Simulation summary

orthorhombic CoTe2 in Pnnm by r2SCAN meta-GGA => cell volume per atom 22.4 Å³/atom [measured: volume = 21.60 Å³/atom (diffraction)]
Sr2SnSe3F2 in Pnma, No. 62 by r2SCAN meta-GGA => cell volume per atom 23.0 Å³/atom [measured: volume = 22.67 Å³/atom (diffraction)]
CaBi2O6 in P4_2/mnm, No. 136 by r2SCAN meta-GGA => cell volume per atom 14.1 Å³/atom
ZnMoO2 in R-3m, No. 166 by r2SCAN+U => cell volume per atom 13.4 Å³/atom